First-principles data

ScAl₃SiC₄ in P3m1, No. 156 was studied in r²SCAN, where its volume equals 11.3 Å³/atom. Within r²SCAN, a Cr₂SbO₆(101) slab in P4₂/mnm, No. 136 is found to have a surface energy of 1.48 J/m2. Within r²SCAN, a DyPt₃Si₂(11-3) slab in C2/m, No. 12 is found to have a surface energy of 1.32 J/m2. normal spinel dimagnesium titanate in Fd-3m, No. 227 was studied in r²SCAN, where its bulk modulus equals 167 GPa. Measurements on it find a bulk modulus of 152 GPa (cubic inverse spinel, ultrasonic measurements). ordered Ge₀.₇₅Si₀.₂₅ in P3m1, No. 156 was studied in r²SCAN, where its volume equals 22.0 Å³/atom. Within r2SCAN+rVV10, indium(II) telluride-I is found to have a density of 6.28 g/cm³, an energy above competing phases of 67 meV/atom, a cohesive energy of 2.95 eV/atom and a states at Fermi level of 0.02 per eV per atom. Measurements on it find a density of 6.29 g/cm³ (298 K). Within r2SCAN+rVV10, V₂W₃O₁₄ in R-3m, No. 166 is found to have a bulk modulus of 61 GPa. The (101) surface of K3HgInS4 in P212121 was studied in r²SCAN, where its surface energy equals 0.21 J/m2.